First-principles data

Compound	Space group	Case	measured	Method	Volume [Å³/atom]
Na6STeCl2	C2, No. 5	-	-	DFT-PBE	29
Ga4Se3S	P3m1, No. 156	-	-	PBEsol+D3	23
ScBN2	Cm	-	-	rVV10	10
TiTaGeSi3	C222, No. 21	-3% isotropic strain within the (010) plane	-	DFT-PBEsol	14
WMoSe4	P-3m1, No. 164	-	-	GFN1-xTB (tight binding)	19
Mg4ZrSiO8	C2/m	-	-	DFT-PBE	11
Zr2Ni	I4/mcm	+2.4% biaxial strain in the (001) plane	unstrained Zr2Ni (I4/mcm): volume 18.32 Å³/atom (diffraction)	PET-OMat-S (machine-learned potential)	19
Si2GeSn	R3m, No. 160	-3% isotropic strain within the (10-10) plane	-	PET-MAD-S 1.6 (machine-learned potential)	23
sodalite-type tetracalcium trialuminate	-	-2% isotropic strain within the (001) plane	unstrained Ca4Al6O13 (I-43m): volume 15.12 Å³/atom (diffraction)	rigid-ion Morse (force field)	14
Mo2S3Te	Pmn21, No. 31	-	-	PBE+D3(BJ)	19
Zr5Al2C3	R-3m, No. 166	-	-	PET-OMAD-S (machine-learned potential)	16
InGa2P3	P3m1	-1.2% biaxial strain in the (11-20) plane	-	GFN1-xTB (tight binding)	23
YHF	F-43m, No. 216	at 4 gigapascals	-	optB86b-vdW	12
K5CuSe3	P-62m	+0.75% biaxial strain in the (0001) plane	-	DFT-PBEsol	35
Sc2PBr	P4/mmm, No. 123	-	-	DFT-PBEsol	18
cotunnite-type calcium fluoride	-	[010] axis strained uniaxially by -2%	unstrained CaF2 (Fm-3m): volume 13.59 Å³/atom (298 K, diffraction)	DFT-r2SCAN	12
HfTi2SiO8	Pmmm	-	-	SevenNet-l3i5 (machine-learned potential)	11
Sc5FeSb3	P63/mcm, No. 193	-	-	MACE-MPA-0 (machine-learned potential)	21
HZO	Pc, No. 7	-1% isotropic strain within the (100) plane	-	DFT (LDA)	11
CoCu2Ni	Cmmm, No. 65	-	-	EAM (force field)	11
B2TaNbO8	I-4m2, No. 119	[110] axis strained uniaxially by +1%	-	DFT (LDA)	9
In2GaAlS6	P-6m2, No. 187	-	-	DFT-PBE	21
zinc-blende ZnS	F-43m, No. 216	-1% isotropic strain within the (111) plane	unstrained ZnS (F-43m): volume 19.78 Å³/atom (diffraction)	DFT-PBEsol	19
Na6AsBi	P-6m2, No. 187	-	-	PBE+D3(BJ)	27
LiSbS2	R3m, No. 160	-	-	PET-MAD-S 1.6 (machine-learned potential)	25
WMo3S8	P-6m2, No. 187	-	-	PBE+D3(BJ)	17
Y2TaNbO8	Immm, No. 71	-	-	DFT-PBEsol	13
B3AlP3As	P3m1, No. 156	-	-	DFT-PBEsol	14
PtNiCu2	C2/m, No. 12	-1.5% isotropic strain within the (010) plane	-	PET-OMat-S (machine-learned potential)	12
RbKH2	P4/mmm, No. 123	-	-	DFT-PBE	25
Cd4SSe2Te	Pm, No. 6	[010] axis strained uniaxially by +0.75%	-	PET-MAD-S 1.6 (machine-learned potential)	29
rock-salt PbTe	Fm-3m	+2% biaxial strain in the (001) plane	unstrained PbTe (Fm-3m): volume 33.36 Å³/atom (120 K, diffraction)	DFT-PBEsol	35